Task: estimate the GGA-PBE result for a 2D slab of S2 Se2 Sn1 Ti1 (space group Cm) (3 layers).
Answer: computed band-gap energy 0.00 eV

Q: What does DFT-LDA give for Hf1 O6 Pb1 Sr1 Ti1 (space group I-4)?
A: The ΔH_f is -3.25 eV per atom.

Task: estimate the GGA-PBE result for the (110) surface of Fe2CoPd (space group P4/mmm) (5.8 Å film).
Answer: D(E) averaged from about 0.2 eV below to about 0.2 eV above E_F 0.694 states/eV per atom and maximum local spin moment 2.997 Bohr magnetons

Q: What does GGA-PBEsol give for Fe1 P1 Te3 (space group C2/m) (remark: doubtful: the average over energy may be far from the value at the Fermi level itself, and can even change the other way)?
A: The D(E) averaged from about 0.2 eV below to about 0.2 eV above E_F is 0.524 states/eV per atom.

Task: estimate the rVV10 result for a neutral vacant zirconium site (site 1 of 4) in S2 Se3 Te3 Zr4 (space group P3m1) (48-atom cell, from the pure elements).
Answer: defect formation energy 4.03 eV

Task: estimate the GGA-PBEsol result for the (001) surface of IrRu2NiGe2 (space group P-4m2) (18.7 Å film).
Answer: D(E) averaged from about 0.2 eV below to about 0.2 eV above E_F 1.440 states/eV per atom

Task: estimate the DFT-LDA result for the (110) surface of chalcopyrite CuGaSe2 (space group I-42d) (5.9 Å film).
Answer: E_vac − E_CBM 4.98 eV
In experiments on CuGaSe2 (I-42d), the electron affinity is 4 eV.

Q: What does GGA-PBEsol give for a (11-20) slab of As2 Ga1 In1 (space group P3m1) (8.3 Å film)?
A: The surface energy γ is 0.47 J/m2.

Q: What does HSE give for Zn substituting for Tl in TlBiTe2 (space group R-3m) (1 in 7) (remark: doubtful)?
A: The net magnetic moment of the simulation cell (spin only) is 1 Bohr magnetons.

Task: estimate the GGA-PBE result for a neutral vacant tellurium site (next to 2 Ti and 1 Zr) in a sheet of Se2 Te2 Ti1 Zr1 (36-atom cell).
Answer: z_max − z_min of the atomic positions 3.464 Å, average outward breathing displacement of the defect's nearest neighbours 0.363 Å and largest displacement of a host atom 0.387 Å

Q: What does DFT-LDA give for a (0001) slab of In1 O3 Sc1 (space group R-3) (18.9 Å film)?
A: The E_vac − E_CBM is 3.48 eV.

Q: What does WC give for a neutral vacant chlorine site in Br1 Cl1 K2 (space group P4/mmm) (32-atom cell)?
A: The computed width of the largest electronic gap close to E_F is 3.991 eV and the computed ε(lowest unoccupied) − ε(highest occupied) is 0.097 eV.

Task: estimate the MACE-MPA-0 (machine-learned potential) result for As1 In5 P4 (space group R3m).
Answer: Voigt–Reuss–Hill shear modulus 26.67 GPa, polycrystalline Young's modulus (Hill) 70.44 GPa, C11 107.9 GPa, C12 47.70 GPa, C13 40.63 GPa and C33 114.8 GPa

Task: estimate the PET-OMat-S (machine-learned potential) result for neutral silicon on the tin site (6-fold site) in Ge2 N8 Si1 Sn3 (space group C2/m) (28-atom cell, from the pure elements).
Answer: defect formation energy -2.56 eV

Task: estimate the HSE06@PBE result for a (1 1 0) slab of θ-alumina (space group C2/m) (11.4 Å film).
Answer: E_vac − E_CBM 2.84 eV
Experimentally, Al2O3 (phase not stated) has an electron affinity of 1.92 eV.

Q: What does r²SCAN give for a (0 0 1) slab of Ag1 Cu1 Sn1 (space group I4/mmm) (6.3 Å film) (remark: doubtful)?
A: The WF is 4.11 eV.

Q: What does DFT-LDA give for nickel replacing aluminum (next to 8 Al and 4 Ti) in Al1 Ga1 Ti1 (space group I-4m2) (1 in 8)?
A: The D(E) averaged from about 0.4 eV below to about 0.4 eV above E_F is 0.471 states/eV per atom.

Q: What does DFT-LDA give for a (0 0 1) slab of gadolinium nitride (GdN) (space group Fm-3m) (9.8 Å film)?
A: The average distance from each atom to its closest neighbor is 2.319 Å, the distance between the top and bottom atomic planes of the slab is 7.231 Å and the shortest interatomic distance is 2.304 Å.

Q: What does revPBE give for the (11-20) surface of GaAlSb2 (space group R3m) (6.6 Å film) (remark: doubtful: it includes the strain energy of another functional's geometry)?
A: The surface energy γ is 0.47 J/m2.

Q: What does GGA-PBE give for the (100) surface of LaCoSi (space group P4/nmm) (8.1 Å film)?
A: The D(E) averaged from about 0.2 eV below to about 0.2 eV above E_F is 0.592 states/eV per atom and the maximum local spin moment is 0.000 Bohr magnetons.

Q: What does GGA-PBEsol give for Se1 Te3 Zn4 (space group Amm2)?
A: The Voigt–Reuss–Hill shear modulus is 24.68 GPa, the polycrystalline Young's modulus (Hill) is 64.15 GPa and the Poisson's ratio (Voigt–Reuss–Hill average) is 0.299.

Q: What does r²SCAN give for a 2D slab of alpha-germanium selenide (space group Pnma) (4 layers)?
A: The E_vac − E_CBM is 3.68 eV.
In the lab, GeSe (Pnma) shows an electron affinity of 4.27 eV (ionisation energy less the band gap).

Task: estimate the DFT-LDA result for a 2D slab of Pb4 S3 Se1 (remark: doubtful: the cell and its end members may not have kept one structure).
Answer: E_mix (reference: PbSe and PbS sheets of the same type) -0.368 meV/atom

Q: What does GGA-PBE give for NaLiGe2Si2N6 (space group Cm)?
A: The unit-cell parameter a is 5.609 Å, the b-axis length is 9.649 Å, the unit cell dimension c is 5.019 Å and the conventional unit cell angle β is 90.09 °.